Q: What does HSEsol give for SrCaZrTiN4 (space group P4mm)?
A: The volume per atom is 14.8 A^3/atom.

Task: estimate the DFT (r2SCAN) result for a (010)-oriented NiAl3 surface (space group No. 63) (ISPIN = 1).
Answer: surface energy σ 1.44 J/m^2

Q: What does DFT (r2SCAN) give for CsLaCo2Ni2Ge4 (space group P-4m2)?
A: The bulk elastic modulus is 50 GPa.

Measurements on Ba2MgMoO6 (Fm-3m) find a band gap of 2.7 eV (powder, diffuse reflectance).
Task: estimate the r2SCAN+rVV10 result for double perovskite Ba2MgMoO6.
Answer: calculated band gap Eg 2.48 eV

Q: What does HSE06 with spin-orbit coupling where it matters, at 300 K give for RaAgAuGeS4 (space group No. 4)?
A: The density of states effective mass of holes calculated with the HSE06 hybrid functional is 0.61 m_0.

Q: What does hybrid DFT (HSE06) give for La2YO3TeI (space group No. 129)?
A: The calculated min. direct gap is 2.97 eV.

Q: What does DFT (r2SCAN) give for AlTi36N40 (space group No. 99)?
A: The volume per atom is 10.0 A^3/atom.

Q: What does DFT (r2SCAN) give for SrCa2SiO5 (space group No. 116)?
A: The volume per atom is 14.0 A^3/atom.

Experimentally, KF (Fm-3m) has a volume of 19.11 Å³/atom (diffraction).
Task: estimate the r2SCAN+rVV10 result for KF (space group No. 194).
Answer: volume per atom 18.4 A^3/atom

Q: What does DFT (r2SCAN) give for IrPd2Sb2Te (space group No. 62)?
A: The volume per atom is 20.7 A^3/atom.

Task: estimate the DFT (r2SCAN) result for Mo3NTe3 (space group No. 148) (remark: the magnetic order is undecided).
Answer: net spin moment 0.14 Bohr magnetons per atom

Task: estimate the DFT (r2SCAN) result for Mn3Al4 (space group Immm) (remark: the magnetic order is undecided).
Answer: maximum local magnetic moment 3.38 Bohr magnetons, magnetisation μ0M 0.00 T, Fermi-level spin polarization magnitude 0.00 % and E(lowest non-FM order) − E(FM) -95 meV per magnetic atom